Computed values

α-TiO [C2/m] was studied in PBEsol, where its bulk modulus equals 213 GPa.
the Li4ZnGa2(100) surface [Cmcm, orthorhombic] was studied in r2SCAN, where its surface energy γ equals 0.84 J/m².
LuPtSn [F-43m, cubic] was studied in LDA, where its bulk modulus equals 120 GPa.
Hg2Ni3TeO8 [P4332, cubic] (temperature: 300) was studied in Boltzmann equation in PBEsol (remark: without scattering by electrons or spins), where its directionally averaged lattice thermal conductivity κl at room temperature from the phonon BTE with PBEsol force constants equals 1.10 W/mK, its lowest directional κL at room temperature from the PBEsol phonon Boltzmann transport equation equals 1.10 W/mK and its lattice thermal conductivity anisotropy κ_max/κ_min at room temperature (PBEsol, BTE) equals 1.00.
zinc-blende LaN was studied in r²SCAN, on the structure from HSE06, of the electrons alone, at long wavelengths, where its r2SCAN refractive index equals 2.718 and its birefringence Δn (r2SCAN) equals 0.000.
Within Boltzmann equation in r²SCAN, CaSn(BO3)2 [R-3, rhombohedral] (temperature: 300) is found to have a lattice thermal conductivity (κxx + κyy + κzz)/3 at room temperature (r2SCAN, BTE) of 11.17 W/mK, a lattice thermal conductivity along the least conductive direction at room temperature (r2SCAN) of 7.40 W/mK, a max/min LTC anisotropy at room temperature (DFT-r2SCAN + BTE) of 1.76, a mean fractional phonon linewidth at room temperature from r²SCAN Boltzmann transport calculations of 1.25 % and a r2SCAN BTE coherent share of κ_lat at room temperature of 2.25 %.
Tl2Sb2O(AsO4)2 [P21/c, monoclinic] (temperature: 300) was studied in Boltzmann equation in r²SCAN, where its mean fractional phonon linewidth at room temperature from r²SCAN Boltzmann transport calculations equals 9.20 %.
La6TeO12 [R-3, rhombohedral] was studied in HSE06, where its calculated band-gap energy equals 4.58 eV.
Within r²SCAN+D4, Pu2Te5 [Cmcm, orthorhombic] is found to have a calculated band-gap energy of 0.00 eV.
Within Boltzmann equation in r²SCAN, orthorhombic BaSi2 (temperature: 300) is found to have a directionally averaged lattice contribution to the thermal conductivity at room temperature (DFT, r2SCAN) of 1.45 W/mK, a minimum over directions of the lattice thermal conductivity κl at room temperature from r2SCAN Boltzmann transport of 1.31 W/mK, a max/min LTC anisotropy at room temperature (DFT-r2SCAN + BTE) of 1.20, a mean fractional phonon linewidth at room temperature from r²SCAN Boltzmann transport calculations of 2.34 % and a r2SCAN BTE coherent share of κ_lat at room temperature of 6.74 %. When BaSi2 (Pnma) is measured, the thermal conductivity is 1.38 W/(m K) (polycrystal, 295 K).
LiPdCrO4 [P2/m, monoclinic] was studied in r²SCAN+U, where its bulk modulus equals 90 GPa.
Within harmonic phonons (r²SCAN+U, with PBEsol+U's Born charges), BaNi2F6 [P-31m, trigonal] is found to have a lowest optical phonon frequency at Γ from r2SCAN+U (negative if imaginary) of 81 cm⁻¹, a r2SCAN+U maximum zone-center phonon frequency without the nonanalytic correction of 459 cm⁻¹, a lowest vibrational frequency among modes that double the unit cell (r2SCAN with Hubbard U, negative for an unstable mode) of -10 cm⁻¹ and a highest r2SCAN+U phonon frequency of 486 cm⁻¹.
HfTiO4 [I41/amd] was studied in G0W0 with spin-orbit coupling, where its calculated band-gap energy equals 5.88 eV. When HfTiO4 (orthorhombic, Pbcn) is measured, the optical gap is 3.42 eV (film, annealed, indirect allowed transition, XPS Hf:Ti 0.38:0.62, optical absorption).
K2Zn3Sn2Sb6 [I-43m, cubic] was studied in HSE06, where its calculated minimum vertical gap between the valence and conduction bands equals 0.90 eV.
Within r2SCAN, ScCoB4 [Cmmm, orthorhombic] is found to have a signed distance to the hull of all other phases (positive above) of -38 meV/atom and a N(EF) of 0.26 per eV per atom.
La2O [P4/mmm, tetragonal] was studied in r2SCAN, where its density ρ equals 7.05 g/cm^3, its signed distance to the hull of all other phases (positive above) equals 40 meV/atom, its cohesive energy Ec equals 5.57 eV/atom and its N(EF) equals 0.99 per eV per atom.